Simulation summary

Calculations on tetragonal CsSn2Cl5 (space group I4/mcm) (+1% biaxial strain in the (001) plane) with PBE yield a lattice strain Δd/d0 of the (001) planes of -0.745 %.

With PBE+D3, we obtain for Bi3SbSeTe5 (space group Cm) (-1% biaxial strain in the (100) plane) an atomic volume of 33.2 Å^3/atom.

With PBEsol, we obtain for orthorhombic CoAg2Cu (space group Pmm2) a magnetic moment of 0.40 Bohr magnetons per atom.

With GW (G₀W₀@PBE), we obtain for tetragonal YSc2InN4 (space group I4/mmm) a calculated lowest direct band-gap energy E_dir of 1.591 eV.

Calculations on cubic LiMgPtSn (space group F-43m) with PBEsol yield an a of 6.415 Å, a calculated density of 8.683 g/cm^3 and a mean nearest-neighbour (NN) spacing of 2.778 Å. In experiments on LiMgPtSn (F-43m), a = 6.368 Å (powder X-ray diffraction).

Calculations on Ni2InSb (space group Pmm2) (at 4 GPa) with PBE yield a density of states N(E) averaged over approximately EF ± 0.2 eV of 0.396 states/eV per atom and an average electron speed at the Fermi level of 5.294 10⁵ m/s.

With r2SCAN, we obtain for cubic W6AlSi (space group Pm-3) a density of states N(E) averaged over approximately EF ± 0.2 eV of 0.437 states/eV per atom.

Calculations on hexagonal TaNbCN (space group P-6) (+0.75% biaxial strain in the (11-20) plane) with PBE yield a density of states N(E) averaged over approximately EF ± 0.4 eV of 0.360 states/eV per atom, a strain energy per atom of 1.964 meV/atom and an avg. in-plane stress (+ = tension) of 3.796 GPa.

With r2SCAN, we obtain for tetragonal BiCuSeO (space group P4/nmm) (at 10 GPa) (remark: without LO-TO splitting) a highest phonon wavenumber at q = 0 (without LO–TO splitting) of 464 1/cm.

Calculations on monoclinic Zr2TiN3 (space group C2/m) (-0.8% uniaxial strain along [010]) with PET-MAD-S 1.6 (machine-learned potential) yield an atomic volume of 11.3 Å^3/atom.

Calculations on hexagonal WMoS2Se2 (space group P-6m2) with r2SCAN+D3(BJ)-ATM (remark: doubtful) yield a one-third of the trace of the high-frequency dielectric tensor of 11.71.

With GW (G₀W₀@PBE), we obtain for 4H-zinc sulphide (started as P63mc) a calculated lowest direct band-gap energy E_dir of 3.175 eV. Experiment gives it a band gap of 3.85 eV (4H).

Calculations on trigonal Mg4S2SeTe (space group P3m1) (-4.5% biaxial strain in the (0001) plane, other dimensions held) with HSE06@PBE yield a calculated lowest direct band-gap energy E_dir of 1.957 eV.

With PBE, we obtain for FeSi (space group Pm-3m) (remark: doubtful) a density of states N(E) averaged over approximately EF ± 0.2 eV of 0.188 states/eV per atom and an energy difference ΔE with respect to the P213 phase of 31.74 meV/atom.

Calculations on rhombohedral ordered Ge0.5Si1.5C3 (space group R3m) (at 8 GPa) with GFN1-xTB (tight binding) yield a calculated electronic band gap of 0.00 eV.

Calculations on rhombohedral ordered In0.5Ga0.5N (space group R3m) (-3.6% biaxial strain in the (0001) plane) with PBE yield an atomic volume of 13.2 Å^3/atom.

With LDA, we obtain for tetragonal TiCrN2 (space group P4/mmm) (-2.4% biaxial strain in the (110) plane) a magnetic moment of 0.51 Bohr magnetons per atom.

With MACE-MPA-0 (machine-learned potential), we obtain for trigonal TiCoNi2Al2 (space group P3m1) (+2% biaxial strain in the (0001) plane) a strain energy per atom of 9.942 meV/atom and an avg. in-plane stress (+ = tension) of 6.229 GPa.

With PBE, we obtain for hexagonal magnesium germanium nitride (space group P-6m2) (remark: doubtful) a density of states N(E) averaged over approximately EF ± 0.2 eV of 0.068 states/eV per atom.

Calculations on tetragonal LaBiAl2O6 (space group I-42m) (-1.5% uniaxial strain along [001], other dimensions held) with r2SCAN (remark: doubtful) yield a direction-averaged hole mass mh (harmonic mean) of 1.321 m₀.

With rev-vdW-DF2, we obtain for SnBi4Te7 (space group P-3m1) (+1.2% biaxial strain in the (0001) plane) an atomic volume of 34.7 Å^3/atom.

With WC, we obtain for tetragonal AlCu (space group P4/nmm) a density of states N(E) averaged over approximately EF ± 0.2 eV of 0.242 states/eV per atom and a total energy with respect to the CsCl structure type of 25.43 meV/atom.

Calculations on Rb3ScCl6 (space group Fm-3m) with PET-OMat-S (machine-learned potential) yield an atomic volume of 35.1 Å^3/atom. Experimentally, it has a volume of 30.52 Å³/atom (293 K, diffraction).

With PET-OMat-S (machine-learned potential), we obtain for tetragonal SnSi6C7 (space group I-4m2) (-1% biaxial strain in the (001) plane) an atomic volume of 11.1 Å^3/atom.